* SrGa2S4 (strontium thiogallate) in Fddd: LAK energy of formation -1.42 eV per atom
* YCd4O(BO3)3 in Cm: PBE0 computed least direct gap 4.63 eV
* NbF5 (niobium pentafluoride) in C2/m: SCAN volume 13.9 Å³ per atom [experiment: volume 14.72 Å³/atom (diffraction)]
* spinel Sn3N4 in Fd-3m: BLYP energy of formation 0.47 eV per atom
* CoSb3 (cobalt triantimonide) in Im-3: rVV10 (remark: without LO-TO splitting) top optical phonon 247 cm⁻¹ [experiment: highest zone-centre phonon 275 cm⁻¹ (skutterudite, infrared-active Fu mode, far-infrared reflection)]
* Pt2Al3 in P-3m1: MACE-MPA-0 (a learned potential that was trained on PBE), at its own relaxed structure and not DFT's energy of formation -0.99 eV per atom [experiment: formation enthalpy -475 kJ/mol, or -0.9846 eV/atom (quoted from the de Boer and Pretorius compilations)]
* WOCl4 (tungsten oxytetrachloride) in I4: BEEF-vdW (remark: without LO-TO splitting) top optical phonon 847 cm⁻¹
* SiS2-type beryllium bromide: PBEsol lattice constant a 5.880 Å, lattice constant b 10.797 Å, lattice constant c 5.515 Å [experiment: a = 5.569, b = 10.405, c = 5.543 Å (diffraction, on the paper's own axes)]
* Ag2Nb(S2)(P2S6) in Pnma: HSE06+D3 computed band gap 2.52 eV
* orthorhombic perovskite lanthanum indate: BEEF-vdW volume 14.6 Å³ per atom [experiment: volume 13.97 Å³/atom (295 K, diffraction)]
* ZrSeS in P3m1: revPBE (remark: it relaxed far from the starting structure) energy of formation -1.44 eV per atom
* RbOs2O6 in Fd-3m: LDA lattice constant a 10.023 Å [experiment: a = 10.114 Å (β-pyrochlore)]